Calculated properties

BiSbN₂F₂, free-standing 2D crystal, cell parameters taken from BiAsN₂F₂; PBE+D3(BJ); E_vac − E_CBM 4.5 eV
rock-salt AgBr [Fm-3m], at 4 GPa; GW (G₀W₀@PBE); calculated energy band gap 1.7 eV; vs experiment: AgBr (Fm-3m) at ambient pressure: band gap 2.7 eV (indirect)
LuSbO₃ [R3̄, no. 148]; HSE06@PBE; calculated minimum vertical band gap 4.552 eV
AlB₃N₄ [Imm2, no. 44], 4 GPa; r2SCAN+D3(BJ)-ATM; electron effective mass 0.55 m_e
CrTiCN [R3m]; PET-OMat-S (machine-learned potential); bulk modulus B 217 GPa
RuCoSi₄ [P4/mmm, no. 123]; PET-OMat-S (machine-learned potential); average volume per atom 14 Å^3/atom
TaSbO5 [Pm]; PET-OMAD-S (machine-learned potential); bulk modulus B 182 GPa
CuZn [R3̄m, no. 166]; LAK; DOS within ~0.2 eV of EF 0.257 states/eV per atom
LaLi₂In [Fm3̄m, no. 225], 2 GPa; RPBE+D3; DOS within ~0.2 eV of EF 0.273 states/eV per atom; avg. Fermi velocity vF 3.793 10⁵ m/s
Al₅P₄Bi [I4̄, no. 82]; PBEsol (remark: doubtful); electron effective mass 0.32 m_e
Fe₃Si [Pm3̄n, no. 223]; SCAN; DOS within ~0.2 eV of EF 0.447 states/eV per atom; spin polarisation of the electronic states near the Fermi level -15.07 %; largest atomic spin magnetic moment 2.600 μ_B; vs experiment: Fe3Si (DO3, Fm-3m): ordered moment 2.2 μB (for Fe, Fe [B] site, 8 Fe neighbours)
NbVO4 [I41md], -1.5% uniaxial strain along [001]; PBE; magnetic moment per atom 0.3 μB per atom
wurtzite InN [P6₃mc, no. 186]; PBE; single-crystal elastic constant C44 46.34 GPa; Poisson's ratio (Hill) 0.310; calculated Vickers hardness (empirical relation) 7.919 GPa; polycrystalline longitudinal sound velocity 5.384 km/s; speed of sound (shear waves, polycrystal) 2.827 km/s; θD from elastic constants 371.2 K; vs experiment: Vickers hardness 11.2 GPa, Debye temperature 660 K (wurtzite, calorimetric, calorimetry); InN (P63mc): C44 55 GPa (film, grazing-incidence inelastic x-ray scattering)
Zn₂AsI [P3m1, no. 156]; PBE+D3(BJ); enthalpy of formation -0.3 eV per atom
BaPbTi₂O₆ [Pmm2, no. 25]; PBEsol (remark: doubtful); directional harmonic mean hole mass ⟨1/mh*⟩⁻¹ 0.881 m_e
Pt₂Si [I4/mmm, no. 139], under uniaxial strain of +2.4% in the [100] direction; CHGNet 0.3.0 (machine-learned potential); lowest Γ-point phonon frequency excluding acoustic modes (imaginary reported as negative) 68.53 cm⁻¹
Cr₃Fe₃C [Fd3̄m, no. 227]; PBE; enthalpy of formation 0.1 eV per atom
In₆Se₅S, free-standing 2D crystal, +2% uniaxial strain along the shortest lattice vector; PBE+D3(BJ) (remark: doubtful); E_vac − E_CBM 4.3 eV
Ni₃Au₃Sn₂ [Pm, no. 6]; PET-OMat-S (machine-learned potential); average volume per atom 16 Å^3/atom
NaLiNb2O6 [R3]; PBE; average volume per atom 12 Å^3/atom
rutile TiO₂ [P4₂/mnm, no. 136]; PBE; enthalpy of formation -3.0 eV per atom; vs experiment: formation enthalpy -225 kcal/mol (rutile, 298 K)
Ca2ZrTiO6 [Amm2], on the lattice of Sr2ZrTiO6; WC; electron effective mass 0.69 m_e
Cd2HgSSe2 [I-4m2]; Stillinger-Weber (force field); arithmetic mean of the Voigt and Reuss shear moduli 29.19 GPa; E_VRH 74.48 GPa; single-crystal elastic constant C11 97.05 GPa; single-crystal elastic constant C12 28.99 GPa; single-crystal elastic constant C13 39.73 GPa; single-crystal elastic constant C33 87.00 GPa
ScGe₂SbSe₅ [P3m1, no. 156], biaxially strained by -2.25% in the (0001) plane, cell otherwise fixed; rev-vdW-DF2 (remark: doubtful: the gap is so narrow that the bands may be inverted); directional harmonic mean hole mass ⟨1/mh*⟩⁻¹ 0.587 m_e
LaYNi₂O₆ [Pmc2₁, no. 26]; PBE+U; largest atomic spin magnetic moment 1.420 μ_B
P [Cmce, no. 64], biaxial ε∥ = -0.5%, (010) plane; PBE+D3(BJ); cell parameter a 3.311 Å; b 10.19 Å; unit-cell parameter c 4.139 Å; ρ_calc 2.946 g/cc; mean nearest-neighbor separation 2.226 Å; min. P–1NN distance 2.226 Å; vs experiment: P (orthorhombic black phosphorus, Cmce): a = 3.313, b = 4.374, c = 10.47 Å (on the paper's own axes); unstrained P (black, Cmce): density 2.67 g/cm³ (293 K)
TiMoCSi [R3m]; LDA; DOS within ~0.2 eV of EF 0.776 states/eV per atom; avg. Fermi velocity vF 3.385 10⁵ m/s
SiGe [R-3m], +2% uniaxial strain along [11-20]; PBEsol; strain-induced change in total energy 3.663 meV atom⁻¹; axial stress under uniaxial loading (tensile positive) 2.706 GPa
CoPdNi2 [I-4m2]; PBEsol; average volume per atom 12 Å^3/atom
Eu₂CdZn [P4/mmm, no. 123], 1 GPa; r2SCAN; magnetic moment per atom 3.5 μB per atom
Ta₆NbC₇ [R3̄m, no. 166], 12 GPa; r2SCAN; DOS within ~0.4 eV of EF 0.294 states/eV per atom
C15 TaV₂, biaxial ε∥ = +3.6%, (001) plane; PBE; DOS within ~0.2 eV of EF 1.204 states/eV per atom; strain-induced change in total energy 22.76 meV atom⁻¹; mean biaxial stress (tension positive) 7.269 GPa